Computed values

LiNi (space group Pm-3m), on the lattice of LiAu / r2SCAN / largest local spin magnetic moment μ_spin 0.773 μB
Sr₂FeTeO₆ (space group I4/m, tetragonal) / PW91+U / largest local spin magnetic moment μ_spin 4.092 μB
Rb3VF8 (space group P63mc) / PBE+U / largest local spin magnetic moment μ_spin 0.000 μB
BaMnSb₂ (space group I4/mmm, tetragonal), pressurized to 0.5 GPa / LDA / largest local spin magnetic moment μ_spin 3.938 μB [lab value: BaMnSb2 (I4/mmm): ordered moment 3.95 μB (for Mn, at 4 K, by neutron diffraction, on a single crystal)]
Bi₂RuAlO₆ (space group Fm3̄m, cubic) / WC (remark: doubtful) / largest local spin magnetic moment μ_spin 0.404 μB
Li₃Co₂VO₆ (space group C2/m, monoclinic) / PBEsol / largest local spin magnetic moment μ_spin 1.497 μB
Ca₃InNiO₆ (space group R3̄c, rhombohedral) / PBE+U / largest local spin magnetic moment μ_spin 1.440 μB
Mn₁₀PdAg₃ (space group P6₃/mmc, hexagonal) / PBE / largest local spin magnetic moment μ_spin 3.790 μB
K₂FeAlF₇ (space group Imma, orthorhombic) / PBE+U / largest local spin magnetic moment μ_spin 3.790 μB
Mn8Fe7Ni (space group Pm-3m) / PBE / largest local spin magnetic moment μ_spin 2.170 μB
Cr2SnO5 (space group Cmc21) / r2SCAN / largest local spin magnetic moment μ_spin 2.910 μB
CaMnN₂ (space group P6₃/mmc, hexagonal), opposite spins on successive (0001) layers / PBE / largest local spin magnetic moment μ_spin 2.842 μB / energy relative to the FM-initialized state -11.19 meV per Mn atom